Computed values

* SrAsH (P2₁/m), (010) biaxial strain, ε = +0.8%: r²SCAN calculated minimum direct energy gap 1.061 eV
* TaPt2S2Se4 (P3m1): rVV10 calculated Eg 0.00 eV
* BiInO₄ (P2/c): HISS volume per atom 12.6 A^3/atom
* NaSe (P63/mmc): vdW-DF3-opt1 calculated Eg 0.47 eV
* BiTlF₄ (R3̄m): HSE06 calculated Eg 4.99 eV
* MoCu₃As₂ (P4̄m2): PBEsol single-crystal elastic constant C33 278.6 GPa, single-crystal elastic constant C44 16.82 GPa, Poisson's ratio νH in the Hill approximation 0.387, longitudinal acoustic velocity (polycrystalline average) 4.779 km/s, polycrystalline shear wave velocity 2.051 km/s, Debye temperature (elastic) 284.1 K
* NiV (P2/m): r²SCAN heat of formation -0.17 eV/atom
* Al₂GaP₃ (Imm2): GFN1-xTB (tight binding) volume per atom 21.8 A^3/atom
* Hg₂Be₂STe₃ (Pmm2), (001) biaxial strain, ε = -1%: r²SCAN0 calculated minimum direct energy gap 1.865 eV
* Ti3ReNi2 (P4/mmm), -1.5% uniaxial strain along [100]: HSE06 N(E) within ~0.2 eV of EF 0.708 states/eV per atom, elastic strain energy 2.605 meV atom⁻¹, uniaxial stress σ (positive in tension) -4.120 GPa
* GaTiSc₂C (P4/mmm): PBEsol lowest optical-branch frequency at the BZ center (negative for an imaginary mode) 127.1 cm⁻¹
* NbCaNO₂ (I4cm): HISS calculated Eg 3.59 eV [measured: NbCaNO2 (perovskite, Pnma): band gap = 2.0 eV]
* ordered Cd₀.₄Zn₀.₆O (I4̄m2): HSE06 calculated Eg 1.59 eV [measured: Cd0.4Zn0.6O (alloy, wurtzite, P63mc): optical gap = 2.95 eV (direct, electrodeposited polycrystalline film, optical transmission)]
* Tl₂Al₃P₃S₃ (Pm): PBEsol G_VRH 19.56 GPa, VRH-averaged elastic modulus E 51.16 GPa, Poisson's ratio νH in the Hill approximation 0.308, longitudinal acoustic velocity (polycrystalline average) 4.009 km/s, polycrystalline shear wave velocity 2.113 km/s
* CoLa (R3̄m): LDA (remark: doubtful: it includes the strain energy of another functional's geometry) heat of formation -0.05 eV/atom
* ScTeH (P6̄m2): r²SCAN volume per atom 16.8 A^3/atom
* hexagonal WC, (112̄0) biaxial strain, ε = +3%: r²SCAN volume per atom 10.9 A^3/atom [measured: unstrained WC (P-6m2): volume = 10.38 Å³/atom (300 K, diffraction)]
* In₅N₄ (R3̄m), with the lattice vectors of Sc₅N₄: r²SCAN+D3(BJ) lowest optical-branch frequency at the BZ center (negative for an imaginary mode) 61.45 cm⁻¹
* Zn₂HgMg₂S₅ (R3m), with the lattice vectors of Mg₂HgZn₂Se₅: HSE06 calculated Eg 1.72 eV
* K₂SeI₄ (I4/mmm), [001], [110] shear strain component = +3.38%: DD-r²SCANH calculated Eg 3.11 eV
* Al₃Pt₂La (P6/mmm): PET-OMAD-S (machine-learned potential) lowest optical-branch frequency at the BZ center (negative for an imaginary mode) 78.04 cm⁻¹
* δ-Al₃Pd₂, pressurized to 1.5 GPa: PET-OMAD-S (machine-learned potential) volume per atom 15.6 A^3/atom
* Ag2CdSiSe4 (I-42m), -1% uniaxial strain along [001]: HSE06 calculated Eg 1.35 eV
* ordered Ga₀.₆₂₅Al₀.₃₇₅Sb (Amm2): TPSS (remark: doubtful: it includes the strain energy of another functional's geometry) heat of formation -0.13 eV/atom
* Al₂Co₃ (R3̄m): r²SCAN+rVV10 volume per atom 12.7 A^3/atom
* Pb₂Sn₂S₃Se (Cm): HSE06 heat of formation -0.46 eV/atom
* AlMoV₄ (P4/mmm): LDA N(E) within ~0.4 eV of EF 0.983 states/eV per atom
* Ag2ZnCl4 (I-4): SevenNet-0 (machine-learned potential) heat of formation -0.83 eV/atom
* hexagonal YSi₂, [0001], [11̄00] shear strain component = +2.4%: vdW-DF-cx (remark: without LO-TO splitting) highest phonon wavenumber at q = 0 (without LO–TO splitting) 416 cm⁻¹
* Zr₃S₂Se₄ (R3), -1% [0001] uniaxial strain: GFN1-xTB (tight binding) (remark: doubtful: it relaxed to a cell whose proportions differ from the given one's by over 8%) calculated Eg 0.13 eV
* zinc-blende GeC (F4̄3m): r²SCAN volume per atom 11.9 A^3/atom
* In2B2AsP3 (Pm): r²SCAN+SOC (remark: doubtful: the gap is so narrow that the bands may be inverted) conduction-band effective mass 0.47 m0